First-principles data

We ran LDA on ordered Sn0.5Ge0.5Se (Cm, no. 8) and found that its softest optical mode frequency at q = 0 (negative if unstable) is 34.98 cm-1.

We ran r2SCAN on Al4Zr8CN3 (P-3m1, no. 164) and found that its cell volume per atom is 17 Å^3/atom.

We ran SCAN on InAuNiZr (P4mm, no. 99) and found that its calculated bandgap energy is 0.0 eV.

When BiSbSe2Te (R3m, no. 160) (+1.2% isotropic strain within the (0001) plane) is calculated with LDA (VWN), the calculated bandgap energy is 0.2 eV. In experiments on unstrained BiSbSe2Te (tetradymite solid solution, R-3m), the band gap is 0.3 eV (77 K, scanning tunneling spectroscopy).

When SnAsGe2 (Pmm2, no. 25) is calculated with PBEsol, the density ρ is 6.755 g cm⁻³, the mean distance to the closest neighbouring atom is 2.756 Å, the cell length a is 5.361 Å, the lattice constant b is 5.383 Å, the length of lattice vector c is 2.887 Å and the average As-site bond length (6 nearest neighbors) is 2.808 Å.

When Hg3Mg3S5Se (P3m1, no. 156) is calculated with revPBE, the reciprocal of the direction-averaged inverse hole effective mass is 0.271 m0.

When Zr2Nb3C2N3 (I4mm) (+1.5% biaxial strain in the (100) plane) is calculated with PET-MAD-S 1.6 (machine-learned potential), the strain energy per atom is 6.739 meV/atom and the direction-averaged in-plane stress σip (positive for tension) is 6.115 GPa.

When Cd6S5Se (P-4m2, no. 115) is calculated with HSE06+D3(BJ), the calculated minimum direct band gap is 2.001 eV.

We ran LDA on Sn2NiCu2Ag3 (Amm2, no. 38) and found that its N(E) within ~0.2 eV of EF is 0.410 states/eV per atom.

When matlockite-type BaFCl (-0.5% uniaxial strain parallel to [110]) is calculated with HSE06@PBE, the calculated bandgap energy is 6.9 eV.

We ran r2SCAN on ZrTa2Nb2N5 (R3m) (remark: doubtful) and found that its N(E) within ~0.2 eV of EF is 0.438 states/eV per atom.

We ran PBE on Cd2Mg2S3Se (Cmmm, no. 65) (+2% isotropic strain within the (010) plane) (remark: doubtful) and found that its softest optical mode frequency at q = 0 (negative if unstable) is -84.26 cm-1.

We ran PET-OMat-S (machine-learned potential) on Sn2TaSe6 (P-3m1, no. 164) (remark: doubtful: it includes the strain energy of another functional's geometry) and found that its ΔHf is -0.4 eV atom⁻¹.

When In5GaN6 (P-6m2, no. 187) is calculated with LDA (remark: doubtful: it includes the strain energy of another functional's geometry), the ΔHf is -0.1 eV atom⁻¹.

We ran MACE-MPA-0 (machine-learned potential) on Cu8PdMg3 (P-4m2, no. 115) and found that its bulk modulus B is 96 GPa.

We ran PBE on VNbC2 (P4/mmm) (remark: without LO-TO splitting) and found that its highest optical phonon frequency at Γ is 653 cm-1.